Simulation summary

HfMoSn<sub>2</sub>Se<sub>8</sub> (C2/m, monoclinic)
functional: r2SCAN+rVV10
unit cell dimension a: 12.10 angstrom
unit-cell edge length b: 7.428 angstrom
lattice parameter c: 8.979 angstrom
calculated density: 6.307 g/cm^3
average nearest-neighbour interatomic distance: 2.630 angstrom
β (conventional cell): 131.7 degrees

CSe<sub>2</sub> (P4<sub>2</sub>/mnm, tetragonal)
functional: r2SCAN+D3(BJ)
remark: doubtful
unit cell dimension a: 5.785 angstrom
lattice parameter c: 5.557 angstrom

PdSn4 (Ccce), +2% biaxial strain in the (001) plane
functional: r²SCAN
unit cell dimension a: 6.612 angstrom
unit-cell edge length b: 11.90 angstrom
lattice parameter c: 6.223 angstrom
calculated density: 7.884 g/cm^3
average nearest-neighbour interatomic distance: 2.816 angstrom
d<sub>min</sub>(Sn–first shell): 2.816 angstrom
experiment: PdSn4 (Ccce): a = 6.442, b = 11.445, c = 6.389 Å (on the paper's own axes)

La<sub>4</sub>PSbAs<sub>2</sub> (Cmmm, orthorhombic), under biaxial strain of -1.5% in the (001) plane
functional: r²SCAN
unit cell dimension a: 8.725 angstrom
unit-cell edge length b: 12.32 angstrom
lattice parameter c: 4.463 angstrom
calculated density: 5.942 g/cm^3
average nearest-neighbour interatomic distance: 3.050 angstrom
d<sub>min</sub>(Sb–first shell): 3.167 angstrom